Calculated properties

Within PBEsol, Si2As2O (space group Cmc21, No. 36) is found to have an atomic volume of 20 Å3/atom.

brookite TiO2 was studied in PBE, where its atomic volume equals 11 Å3/atom. In experiments on it, the volume is 10.72 Å³/atom (diffraction).

Within MACE-MPA-0 (machine-learned potential), Ga3Co (space group P42/mnm, No. 136) is found to have an atomic volume of 16 Å3/atom. Experimentally, it has a volume of 15.33 Å³/atom (diffraction).

ordered W0.5Mo0.5SeTe (space group Pmn21, No. 31) was studied in PBE+D3(BJ), where its atomic volume equals 22 Å3/atom.